DFT results

Within LC-ωPBE, Na2ScBiSe2S2 (P2/m) (+0.5% (001) biaxial strain) is found to have a calculated smallest direct gap of 7.030 eV and a median energy of the optical transitions of 10.08 eV.

Within GW (G0W0 from PBE), B2PAs (P3m1) is found to have a calculated smallest direct gap of 3.232 eV.

Cd2Sn2SiO8 (C2/m) (at 5 gigapascals) was studied in HSE06@PBE, where its calculated smallest direct gap equals 2.733 eV.

Hf2PtNiGe2 (R3m) (using the Ti2PtNiGe2 cell parameters) was studied in r2SCAN meta-GGA, where its calculated smallest direct gap equals 1.520 eV.

Measurements on unstrained LiTaO3 (R3c) find a smallest direct gap of 4.9 eV (298 K). ferroelectric LiTaO3 (R3c) (+1% uniaxial strain along [1-100]) was studied in HSE06 hybrid DFT, where its calculated smallest direct gap equals 5.304 eV, its hole mass (harmonic mean over directions) equals 2.256 m_e, its energy relative to the unstrained cell equals 0.563 meV/atom and its uniaxial stress, positive in tension equals 2.125 GPa.

ordered GaTe0.625Se0.375 (Pm) (Pm site ordering, fraction of unlike pairs = 19%) was studied in B3PW91, where its calculated smallest direct gap equals 1.554 eV.

Within HSEsol, Pb6CdSnS8 (P2/m) is found to have a calculated smallest direct gap of 0.434 eV.

Within PBE0-1/3, MgGeAs2 (I-42d) (+2.4% biaxial strain in the (100) plane, other dimensions held) is found to have a calculated smallest direct gap of 2.308 eV.

Within DFT (PBEsol), BaCa3O4 (Cmmm) is found to have a calculated smallest direct gap of 2.692 eV.

As measured, Sc2O3 (Ia-3) has a band gap of 5.9 eV (single crystal). Within GW (G0W0 from r2SCAN), Sc2O3 (Pbcn) is found to have a calculated smallest direct gap of 6.000 eV.

Within HSE06 hybrid DFT, Ge2PbCl7F (Cm) (on the lattice of Ge2SnCl7F) is found to have a calculated smallest direct gap of 3.123 eV and a hole mass (harmonic mean over directions) of 1.505 m_e.

Within HSE06 hybrid DFT, ordered InP0.5As0.5 (Pm) (+0.8% (001) biaxial strain) is found to have a calculated smallest direct gap of 0.792 eV.

SrSnS2 (Amm2) was studied in HSE06 hybrid DFT, where its calculated smallest direct gap equals 1.024 eV.

Ba4BiI5 (Immm) (applied [010]–[001] shear of +3.38%) was studied in HSE06 hybrid DFT, where its calculated smallest direct gap equals 1.881 eV.

BaPbTi2O6 (Amm2) was studied in HSE03, where its calculated smallest direct gap equals 3.526 eV.

Within HSE06 hybrid DFT, Ag2GeSTe2 (Cmc2_1) (-0.8% strain applied along the [100] axis) is found to have a calculated smallest direct gap of 0.872 eV and a median energy of the optical transitions of 3.699 eV.

As measured, unstrained BaNb2O6 (C2221) has a band gap of 3.77 eV (powder, diffuse reflectance). Within r2SCAN meta-GGA, BaNb2O6 (Pmma) (-1.2% (001) biaxial strain) is found to have a calculated smallest direct gap of 2.985 eV.

When Ga2Te5 (I4/m) is measured, the smallest direct gap is 1.36 eV (film, optical absorption corrected for scattering). Within HSE06 hybrid DFT, Ga2Te5 (I4/m) (applied [001]–[100] shear of +1.12%) is found to have a calculated smallest direct gap of 1.683 eV, an energy relative to the unstrained cell of -0.655 meV/atom and a shear stress of 0.164 GPa.

Within GW (G0W0 from HSE06), thortveitite (Sc2Si2O7) (at 10 gigapascals) is found to have a calculated smallest direct gap of 8.163 eV and a median energy of the optical transitions of 14.23 eV.

BaCaGeS4 (P21/m) (-1% uniaxial strain along [100]) was studied in GW (G0W0 from r2SCAN), where its calculated smallest direct gap equals 4.443 eV.

Within PBE0, Ba3SiSe (Imma) is found to have a calculated smallest direct gap of 1.273 eV.

Within r2SCAN meta-GGA, CuZn2GaTe4 (I-42m) is found to have a calculated smallest direct gap of 1.129 eV.

Within HSE06+D3, Mg2In2S3Te2 (P-3m1) is found to have a calculated smallest direct gap of 2.373 eV.

Within HSE06+D3(BJ), As4SO7 (P-1) (at 6 gigapascals) is found to have a calculated smallest direct gap of 3.649 eV.

Within DFT (PBEsol), SrIn2CdCl6 (R3) (using the CaIn2CdCl6 cell parameters) is found to have a calculated smallest direct gap of 3.301 eV.

When Nb2O5 (orthorhombic T-phase, Pbam) is measured, the band gap is 3.42 eV (powder, UV-vis spectroscopy). Within QSGW, Nb2O5 (P-1) is found to have a calculated smallest direct gap of 5.635 eV.

Within HSE06 hybrid DFT, Ba2TiSnO6 (P4/mmm) is found to have a calculated smallest direct gap of 3.424 eV.

2H-YCuO2 (-1.5% (0001) biaxial strain) was studied in HSE06 hybrid DFT, where its calculated smallest direct gap equals 4.136 eV, its median energy of the optical transitions equals 9.093 eV, its energy relative to the unstrained cell equals 4.888 meV/atom and its mean in-plane stress, positive in tension equals -3.253 GPa.

Experiment gives GaAs0.75Sb0.25 (alloy, F-43m) a band gap of 1.08 eV (film, 300 K, photoemission). Within B3PW91, Ga4SbAs3 (P63mc) (on the lattice of Ga4SbP3) is found to have a calculated smallest direct gap of 1.592 eV.

Within HSE06+D3, HfOI2 (R3m) (at 1.5 gigapascals) is found to have a calculated smallest direct gap of 1.861 eV and a median energy of the optical transitions of 6.361 eV.

Within GW (G0W0 from r2SCAN), Ga3Al3Sb2PAs3 (Cm) is found to have a calculated smallest direct gap of 1.863 eV.

Within r2SCAN meta-GGA, CsAgC2 (P4_2/mmc) is found to have a calculated smallest direct gap of 2.665 eV.